Calculated properties

* AlGaIn2O6 in #187, (0001) plane strained biaxially by +2.4%: PBE0 calculated bandgap energy 4.0 eV
* BiMgRb in #129, (110) plane strained biaxially by -1.5%: B1WC calculated bandgap energy 1.2 eV
* Ba4SrAu2S7O in Cm, +1.5% biaxial strain in the (100) plane: DFT-r2SCAN calculated bandgap energy 0.5 eV
* ordered In0.5Ga0.5Te in #123: MVS calculated bandgap energy 0.0 eV
* face-centered cubic gold: HISS+SOC calculated bandgap energy 0.0 eV; vs observed: band gap 0 eV (a metal, no gap)
* Sn2PbSi5 in P-42m, on the lattice of Sn2GeSi5: HISS calculated bandgap energy 0.7 eV
* Li6YLuSb4 in C2/m: WC calculated bandgap energy 0.0 eV
* Al3InP2Sb2 in #8: DFT-HSE06 calculated bandgap energy 1.6 eV
* Sn2P2TeSe in #44: DFT-HSE06 calculated bandgap energy 0.0 eV
* Mo5V in #65: OFR2 calculated bandgap energy 0.0 eV
* Sc2S2Te in Immm: M08-HX calculated bandgap energy 3.9 eV
* ordered Cd0.5Hg0.5S in #5, +2.4% biaxial strain in (010), no Poisson relaxation: HSE12 calculated bandgap energy 2.0 eV
* SrCuSF in P4/nmm: AM05 calculated bandgap energy 1.8 eV; vs observed: band gap 3.1 eV
* ordered Hf0.5Zr0.5S2 in #164, periodic 2/2 multilayer: evGW0@r²SCAN calculated bandgap energy 1.9 eV
* CuMo2 in #139: HISS calculated bandgap energy 0.0 eV
* GaNi2Pd in #123, constrained to the PdNi2Al lattice: rMS-RPBEl calculated bandgap energy 0.0 eV